With HSE06+D3, we obtain for As2F2O6Zr (P-3m1) (uniaxially strained by +1.2% along [0001]) a calculated bandgap of 5.89 eV.

Calculations on L12 TiPd3 (Pm-3m) (+1.2% biaxial strain in the (111) plane) with mBEEF yield a calculated bandgap of 0.00 eV.

Calculations on Cu6Ge (R-3m) (at 2 GPa) with r2SCAN yield a calculated bandgap of 0.00 eV.

With PBEsol+DMFT, we obtain for BaNb3O8 (C2/m) a calculated bandgap of 0.00 eV.

Calculations on HfSe6SnZr (R-3) (R-3 chemical order, 100% hetero-pairs) with rev-vdW-DF2 yield a calculated bandgap of 0.00 eV.

With r2SCAN, we obtain for Ba2HfTaO6 (P4/mmm) (+2% biaxial strain in the (110) plane) a calculated bandgap of 0.00 eV.

Calculations on I3OP (Pmn2_1) with HSE06+D3 yield a calculated bandgap of 3.19 eV.

As measured, ZnSe0.5Te0.5 (alloy, F-43m) has a band gap of 2.3 eV. With HSE06, we obtain for SeTeZn2 (Cm) a calculated bandgap of 1.48 eV.

With LDA, we obtain for B2CoFe2 (Immm) a calculated bandgap of 0.00 eV.

With HSE06, we obtain for Cl12NiTa2 (P-1) (uniaxially strained by -1.2% along [100]) a calculated bandgap of 3.56 eV.

Experimentally, Cu2SiS3 (Cc) has a band gap of 2.56 eV (powder). With PBEsol, we obtain for monoclinic Cu2SiS3 (Cc) a calculated bandgap of 1.20 eV.

With N12-SX, we obtain for Mg3NiO4 (Cmmm) a calculated bandgap of 4.78 eV.

With LDA (VWN), we obtain for IrNiSnZr (R3m) (uniaxially strained by -1.2% along [11-20]) a calculated bandgap of 0.00 eV.

Calculations on Cd2SSe (P3m1) with HSE06 yield a calculated bandgap of 1.45 eV.

With HSE12, we obtain for Ag2BaGeS3Se (P2_1) (-3% (100) biaxial strain, out-of-plane dimension fixed) a calculated bandgap of 1.89 eV.

Calculations on AlGeLiO6Si (P2) with GW (G0W0@HSE06) yield a calculated bandgap of 7.99 eV.

With rVV10, we obtain for C2H3N (P21/c) (at 1.5 GPa) a calculated bandgap of 6.18 eV.

Calculations on C6GeSi7 (R3m) (at 1 gigapascals) with rev-vdW-DF2 yield a calculated bandgap of 0.00 eV.

With DD-PBE0, we obtain for C8H26Al2N4 (P-1) a calculated bandgap of 6.90 eV.

Calculations on O2SeY4 (R-3m) (+1% (11-20) biaxial strain, out-of-plane dimension fixed) with PBEsol yield a calculated bandgap of 0.00 eV.

With rev-vdW-DF2, we obtain for HP1-S2Si (+3.6% [010]/[100] shear strain) a calculated bandgap of 2.85 eV.

Experiment gives Hg2GeTe4 (I-4) a band gap of 0.4 eV (polycrystal, Goldsmid-Sharp estimate from the measured Seebeck maximum). With HSE06, we obtain for Hg2GeTe4 (I-42m) a calculated bandgap of 1.16 eV.

With PBEsol, we obtain for Mo5Pd (P4/mmm) (in the unit cell of Ta5Pd) a calculated bandgap of 0.00 eV.

With r2SCAN, we obtain for AsErPd (F-43m) a calculated bandgap of 0.00 eV.